First-principles data

As measured, unstrained Mg2SiO4 (forsterite, Pnma) has an optical gap of 7.5 eV (single crystal, onset of absorption, possibly excitonic, band gap may be higher, optical transmission). With HSE12s, we obtain for Mg2SiO4 [P-3m1] (uniaxially strained by -2.25% along [1-100]) a theoretical band-gap energy of 7.13 eV. Calculations on BaSeP2O8 [C2/m] (-1.5% isotropic strain within the (001) plane) with LAK yield a theoretical direct gap Eg,dir of 3.649 eV. Calculations on Bi3SbV4O16 [P2] (-0.8% isotropic strain within the (100) plane) with DFT (PBEsol) yield a V/N of 12.9 Å^3/atom. Calculations on Pd3Fe7 [C2/m] with DFT (PBEsol) yield a Fe-site bond length averaged over the 12 nearest neighbours of 2.607 Å. Measurements on CdSnO3 (Pnma) find a band gap of 3.0 eV (powder). Calculations on CdSnO3 [R-3c] with DFT (PBEsol) yield a theoretical direct gap Eg,dir of 0.757 eV. With DFT (PBEsol), we obtain for Zr2IrNi3Si4 [P-4m2] (+1% isotropic strain within the (001) plane) a V/N of 13.9 Å^3/atom. Calculations on MnNi5Fe2 [I4/mmm] with BEEF-vdW yield a total magnetic moment per atom of 1.44 μB per atom. Calculations on Ni12In2AlGa [I4/mmm] (-0.8% isotropic strain within the (001) plane) with DFT (PBEsol) yield a V/N of 11.7 Å^3/atom. With DFT (r2SCAN), we obtain for HfSeI2 [R3m] a hole eff. mass (directional harmonic avg.) of 1.988 m_0. With GAM, we obtain for Li3LaAg4 [R-3m] an average DOS within approximately ±0.2 eV of the Fermi level of 0.543 states/eV per atom. Calculations on C16H10ZnN4O2 [P-1] with MACE-MPA-0+D3(BJ) (machine-learned potential) (remark: doubtful: it relaxed to a cell whose proportions differ from the given one's by over 8%) yield a ΔEf of -0.20 eV per atom. With DFT (PBEsol), we obtain for Hf5Bi4 [I4/m] a ΔEf of -0.20 eV per atom. Calculations on Rb2HCl [P4/mmm] with rVV10 yield an electron effective mass m* of 0.54 m_0. With LAK, we obtain for Mo2Se3Te [P3m1] (remark: doubtful: it includes the strain energy of another functional's geometry) a ΔEf of -0.52 eV per atom. Measurements on Cu2HgGeS4 (I-42m) at ambient pressure find a volume of 19.84 Å³/atom (diffraction). Calculations on wurtzite-stannite Cu2HgGeS4 [Pmn2_1] (under an applied pressure of 4 GPa) with SevenNet-l3i5 (machine-learned potential) yield a V/N of 19.4 Å^3/atom. With DFT (PBEsol), we obtain for YAlB2O6 [R-3] a compression modulus of 177 GPa.